Computed values

| Crystal | Symmetry | Case | Method | Remark | Result | observed |
|---|---|---|---|---|---|---|
| CaMnSe2 | P-4m2 | - | DFT-HSE06 | - | computed direct band gap 3.39 eV | - |
| Zr4InC2 | Cmcm | - | DFT-r2SCAN | - | volume per atom 17.4 A^3/atom | - |
| La<sub>2</sub>SiO<sub>5</sub> | C2/c | (20-1) slab | r2SCAN+rVV10 | - | specific surface energy 0.96 J m-2 | - |
| MgHgSi<sub>2</sub>P<sub>4</sub> | I-4 | - | DFT-r2SCAN | - | E<sub>form</sub> -0.33 eV atom⁻¹ | - |
| CuAs | P63/mmc | - | DFT-r2SCAN | - | net magnetic moment μ 0.00 μB per atom | - |
| Li6Au3In | P21/m | - | DFT-r2SCAN | - | E<sub>form</sub> -0.46 eV atom⁻¹ | - |
| MAX-phase Zr<sub>2</sub>InN | - | - | isotropic Eliashberg theory in r2SCAN | - | superconducting critical temperature T<sub>c</sub> (isotropic Migdal–Eliashberg, r2SCAN, with any spin–orbit coupling correction) 0.5 K | - |
| LaCoSb<sub>2</sub> | P4/nmm | - | DFT-PBEsol | - | B<sub>0</sub> 78 GPa | - |
| In3GaP4 | P-43m | gap: own, wavelength: 193, period: 100, width: 30, height: 150 | r2SCAN with the gap of VASP's r2SCAN+rVV10, with independent particles | - | film n at 193 nm 1.55; film extinction coefficient at 193 nm 2.77 | - |
| Mn<sub>2</sub>FeGe | F-43m | - | DFT-r2SCAN | - | absorption length at 30.4 nm (TDDFT) 26.7 nm; absorption length at 58.4 nm (TDDFT) 11.9 nm; TDDFT reflectance at 30.4 nm 0.34 %; TDDFT reflectance at 58.4 nm 13.5 % | - |
| ZnTaO<sub>3</sub> | P-1 | - | r2SCAN+rVV10 | - | B<sub>0</sub> 168 GPa | - |
| In<sub>2</sub>Ga<sub>4</sub>O<sub>9</sub> | P-3c1 | - | Slack's formula on r2SCAN+rVV10's elastic constants | - | phonon thermal conductivity at room temperature (Slack model) 4.1 W/(m K) | - |
| Bi<sub>3</sub>InSe<sub>6</sub> | R3m | - | r2SCAN+rVV10 | - | E<sub>form</sub> -0.49 eV atom⁻¹ | - |
| CaCu<sub>3</sub>Zn<sub>2</sub> | P6/mmm | - | DFT-r2SCAN | - | ρ<sub>calc</sub> 6.41 g/cm^3; E<sub>hull</sub> (compound itself excluded from the hull) 0 meV atom⁻¹; E<sub>coh</sub> 2.98 eV atom⁻¹; electronic density of states at the Fermi level N(E<sub>F</sub>) 0.35 per eV per atom | - |
| LiNi<sub>2</sub>H<sub>3</sub>P<sub>4</sub>O<sub>14</sub> | Cc | - | r2SCAN+U, with HSE06's ε∞ | - | static dielectric constant ε<sub>0</sub> 5.6 | - |
| K2ZrGe2O7 | C2/c | window: 770 1250 | DFT (LDA) | - | ν of the strongest IR band within 770–1250 cm⁻¹ 852 cm⁻¹; band strength A of the most intense infrared absorption within 770–1250 cm⁻¹ 241 km/mol per formula unit; total IR intensity per unit volume between 770 and 1250 cm⁻¹ 1.59 km/mol per Å³; strongest IR line intensity at 770–1250 cm⁻¹ normalized to the sum over the entire spectrum 3 %; highest Γ-point phonon frequency without LO–TO splitting 877 cm⁻¹ | - |
| BiScSe | Pnma | - | DFT-HSE06 | without spin-orbit coupling | computed band gap 0.20 eV | - |
| monoclinic Ag<sub>3</sub>VO<sub>4</sub> | - | - | r2SCAN+rVV10 | - | net magnetic moment μ 0.00 μB per atom | - |
| ordered Hf<sub>0.5</sub>Ti<sub>0.5</sub>Ni<sub>3</sub> | P6<sub>3</sub>/mmc | - | DFT-r2SCAN | - | E<sub>form</sub> -0.46 eV atom⁻¹ | - |
| Sr<sub>2</sub>Si<sub>5</sub>N<sub>8</sub> | Pmn2<sub>1</sub> | - | r2SCAN, static, by perturbation theory | - | largest zero-frequency second-harmonic coefficient d for co-polarized fields 2.00 pm/V; static powder d<sub>eff</sub> 1.339 pm/V | - |
| SrCrReO<sub>6</sub> | P312 | (0001) slab | DFT-r2SCAN | - | specific surface energy 0.88 J m-2 | - |
| bcc Fe | Im-3m | (111) slab | r2SCAN+rVV10 | - | work function φ 3.85 eV | work function 4.81 eV (bcc, single crystal, (111) face, photoemission) |
| Ag<sub>2</sub>Ga<sub>2</sub>TeS<sub>3</sub> | C2 | temperature: 600, bands: hse06, carriers: holes, doping: 19 | perturbation theory (r2SCAN) | - | ε<sub>∞</sub> (AMSET input) 7.1 | - |
| Co2ZnGe | Fm-3m | (331) surface | DFT-r2SCAN | - | work function φ 4.49 eV | - |
| Sm<sub>2</sub>InGe<sub>2</sub> | P4/mbm | - | r2SCAN+rVV10 | - | volume per atom 23.5 A^3/atom | volume 23.23 Å³/atom (120 K, diffraction) |
| Ti<sub>6</sub>C<sub>5</sub> | C2/m | - | DFT-r2SCAN | - | E<sub>form</sub> -0.98 eV atom⁻¹ | - |
| wurtzite ZnO | P63mc | - | DFT-PBEsol | - | ρ<sub>calc</sub> 5.74 g/cm^3; E<sub>hull</sub> (compound itself excluded from the hull) -871 meV atom⁻¹ | density 5.61 g/cm³ (theoretical density) |
| Cu<sub>2</sub>CdSiSeS<sub>3</sub> | Cm | - | DFT-r2SCAN | - | κ<sub>L</sub> along the highest-κ direction at room temperature (r2SCAN, BTE) 4.43 W/(m K) | - |
| Ba4SbCl5 | Immm | gap: own, wavelength: 2000, thickness: 500 | r2SCAN with independent particles and HSEsol's gap | - | variation of the optical absorption onset with polarisation 0.93 eV; linear absorption coefficient at a wavelength of 2000 nm 0.00 per μm; theoretical maximum solar cell efficiency for a film 500 nm thick 25.5 %; ion-clamped dielectric constant within the independent-particle approximation (IPA) 4.08 | - |
| chalcopyrite AgInS<sub>2</sub> | I-42d | - | G0W0 from r2SCAN | - | G₀W₀ valence-band complexity factor 1.0; hole mass m<sub>h</sub> at the G_0W_0 level (min. over directions) 0.49 mₑ; G0W0 hole effective mass along the heaviest direction 0.94 mₑ; assured hole complexity factor (G0W0) 1.0; assured m*<sub>DOS</sub>,h (G₀W₀) 0.72 mₑ | - |
| TlMn<sub>3</sub>S<sub>6</sub> | P-3m1 | (0001) slab | DFT-r2SCAN | - | specific surface energy 0.04 J m-2 | - |
| MgCu2-type ZrZn<sub>2</sub> | - | (211) slab | DFT-r2SCAN | - | specific surface energy 1.73 J m-2 | - |